[GFN1-xTB (tight binding)] SnSi11 (space group P1): V/N = 23 Å^3/atom
[DFT (LDA)] Ge3Si (space group R3m), P substituting for Ge (next to 1 Ge and 3 Si), 1 in 21 (remark: doubtful): substitution energy E_sub = 0.4 eV
[DFT-PBEsol] In3Ga4As7 (space group No. 8), neutral vacant arsenic site (site 1 of 7), 42 atoms/cell (remark: doubtful: the moment doesn't fit the electron count, so bands are partly filled on this k-mesh): computed gap between the highest occupied and lowest unoccupied levels = 0.000 eV
[HSE06@PBE] HfZr3Se8 (space group No. 164), sheet, 2 monolayers: computed smallest direct gap = 1.105 eV
[revPBE] LiNbO3 (space group C2/m): V/N = 13 Å^3/atom; vs measured: LiNbO3 (R3c): volume 10.62 Å³/atom (diffraction)
[DFT-PBE] TiZrPTe2, neutral Te vacancy (next to 2 Ti and 1 Zr) in a sheet, 20-atom cell: average DOS within approximately ±0.4 eV of the Fermi level = 0.530 states/eV per atom
[DFT-PBEsol] Hf2Ge3SiN8 (space group R-3m): average electron effective mass = 0.67 m₀
[DFT-PBE] La2SO6 (001) surface (space group No. 15), 11.9 Å thick layer (remark: doubtful): computed smallest direct gap = 4.638 eV; vs measured: bulk La2SO6 (monoclinic, C2/c): band gap 5.3 eV
[DFT-PBE] hexagonal GeSb2Te4 (10-11) surface (space group No. 166), 3.7 Å thick layer: work function = 4.9 eV
[PBE+D3(BJ)] Na3OCl (space group No. 221), bromine atom occupying a chlorine lattice site, substituted fraction x = 1/8: computed largest gap near E_F = 2.142 eV, computed gap between the highest occupied and lowest unoccupied levels = 2.142 eV
[DFT-PBEsol] HfTi4N5 (space group No. 166), carbon atom occupying a nitrogen lattice site (site 2 of 3), substituted fraction x = 1/20: substitution energy E_sub = 1.7 eV
[DFT-PBE] RbAlHf2S5O (space group No. 38): calculated density = 4.617 g/cm3, mean nearest-neighbour distance = 2.313 Å, lattice parameter a = 4.954 Å, cell parameter along the b axis = 9.157 Å, c-axis lattice parameter = 10.24 Å, mean nearest-neighbour distance of O = 1.843 Å
[DFT-PBEsol] In3Sn (space group No. 8): V/N = 29 Å^3/atom
[r2SCAN+D3(BJ)] InGaSe2 (space group No. 186), sheet, 3 monolayers (remark: doubtful): electron affinity χ = 4.9 eV
[DFT-PBEsol] rock-salt RbBr (space group Fm-3m), (110) surface, 9.7 Å film: specific surface energy = 0.2 J/m^2
[DFT-r2SCAN] HfSiTe (100) surface (space group No. 129), 7.3 Å thick layer (remark: doubtful: it includes the strain energy of another functional's geometry): specific surface energy = 1.5 J/m^2
[DFT-PBEsol] HfCoNiSi2 (space group No. 119): V/N = 13 Å^3/atom
[DFT-HSE06] BiSbSe2Te (space group R3m), sheet, 1 layer (remark: doubtful): ionisation energy = 6.0 eV
[DFT-PBE] 2H-SiC (space group P63mc), (10-10) surface, 5.4 Å film, hydrogen-capped: ionisation energy = 5.1 eV
[r2SCAN+D3(BJ)] W2MoS5Se, neutral sulfur-on-tungsten antisite defect (next to 5 S and 1 Se) in a sheet, 27 atoms/cell (remark: doubtful): ionisation energy = 5.3 eV
[DFT-PBEsol] wurtzite AlN (space group P63mc), neutral O interstitial, 36-atom cell, Al-rich (remark: doubtful: it includes the strain energy of another functional's geometry): formation energy = 1.1 eV
[DFT-PBE] PtMg2 (space group Fm-3m), Cd substituting for Mg, 1 in 16: lattice parameter a = 6.291 Å, ⟨d_NN⟩ (dopant site, 4-fold coordination) = 2.769 Å, change in cell volume per atom = 0.620 %
[revTPSS] BaPbZr2O6 (space group Amm2), neutral O vacancy (6-fold site), 30-atom cell, from the pure elements (remark: doubtful: it includes the strain energy of another functional's geometry): formation energy = 6.3 eV
[DFT-PBEsol] Ti2ZnSi (110) surface (space group No. 47), 8.9 Å thick layer: work function = 4.6 eV
[DFT-PBE] PtCuAl2 (space group P4/mmm): average DOS within approximately ±0.4 eV of the Fermi level = 0.251 states/eV per atom
[PET-OMAD-S (machine-learned potential)] Nb8As7P (space group No. 1): VRH shear modulus G = 77.38 GPa, Young's modulus (Voigt–Reuss–Hill average) = 199.6 GPa, highest phonon frequency at q = 0 for the cell used in the calculation = 353.2 1/cm, mixing enthalpy with respect to I41md NbP and I41md NbAs = 2.298 meV/atom
[DFT-PBEsol] Nb2AlC MAX phase (space group P63/mmc), (11-20) surface, 6.2 Å film: average DOS within approximately ±0.2 eV of the Fermi level = 0.717 states/eV per atom
[HSE06@PBE] K2Se3 (110) surface (space group No. 36), 17.9 Å thick layer: electron affinity χ = 3.3 eV
[PBE+D3(BJ)] Ga2CO (space group P3m1), (11-20) surface, 10.0 Å film (remark: doubtful: it includes the strain energy of another functional's geometry): specific surface energy = 1.3 J/m^2
[DFT-r2SCAN] 2H-Ge (11-20) surface, H-passivated thin film, t = 10.0 Å: computed smallest direct gap = 1.544 eV
[PBE0@PBE] Zn6TeS2Se3 (space group No. 5): computed bandgap energy = 3.1 eV
[SCAN] HfZrC2 (space group No. 166), oxygen atom occupying a carbon lattice site, substituted fraction x = 1/14 (remark: doubtful: it includes the strain energy of another functional's geometry): substitution energy E_sub = -4.6 eV